Simulation summary

At the DFT (PBEsol) level, cubic BaSeO4 (F-43m) (at 5 GPa) shows an atomic volume of 16.6 Å^3/atom. Experimentally, BaSeO4 (Pnma) at ambient pressure has a volume of 15.63 Å³/atom (293 K, diffraction).

According to DFT (PBE), trigonal Al8P2As3Sb3 (P3m1) (-2.4% uniaxial strain along [0001]) has an atomic volume of 24.8 Å^3/atom.

According to DFT (PBE), HfTa3Si4 (Pmm2) has an atomic volume of 16.5 Å^3/atom.

According to DFT (PBE), monoclinic Ni2CoIrSi4 (Pm) (+2.4% biaxial strain in the (001) plane) has an atomic volume of 13.1 Å^3/atom.

According to DFT (PBEsol), trigonal TiO2 (P3_221) has an atomic volume of 19.6 Å^3/atom. In the lab, TiO2 (P42/mnm) shows a volume of 10.40 Å³/atom (diffraction).

At the DFT (PBEsol) level, tetragonal InBAl2N4 (P-42m) shows an atomic volume of 10.2 Å^3/atom.

According to SevenNet-0 (machine-learned potential), Nb2P5 (Pnma) (+0.5% biaxial strain in the (001) plane) has an atomic volume of 16.2 Å^3/atom.

At the DFT (LDA) level, CuIn2GeO6 (P-6m2) shows an atomic volume of 11.4 Å^3/atom.

At the DFT (PBEsol) level, β-SiC shows an atomic volume of 10.3 Å^3/atom. When it is measured, the volume is 10.35 Å³/atom (diffraction).

At the MACE-MPA-0 (machine-learned potential) level, tetragonal Co9NbTaTi (P4mm) (-1.6% biaxial strain in the (100) plane) shows an atomic volume of 11.8 Å^3/atom.

According to DFT (PBEsol), coesite (SiO2) (C2/c) (-1.5% biaxial strain in the (001) plane) has an atomic volume of 11.3 Å^3/atom. In the lab, unstrained SiO2 (C2/c) shows a volume of 11.38 Å³/atom (diffraction).

According to PBE+D3(BJ), trigonal ordered WS1.5Se0.5 (P3m1) (-2.4% biaxial strain in the (0001) plane) has an atomic volume of 17.3 Å^3/atom.

At the DFT (r2SCAN) level, Pd3Ni (C2/c) shows an atomic volume of 14.2 Å^3/atom.

According to CHGNet 0.3.0 (machine-learned potential), monoclinic Cu4CdMgSi2Se8 (Pm) (-1% biaxial strain in the (001) plane) has an atomic volume of 22.8 Å^3/atom.

According to DFT (LDA), rhombohedral ordered Sc0.8Al0.2N (R-3m) (+1% biaxial strain in the (0001) plane) has an atomic volume of 10.5 Å^3/atom.

At the MACE-MPA-0 (machine-learned potential) level, trigonal GaAuTe2 (P3m1) shows an atomic volume of 32.0 Å^3/atom.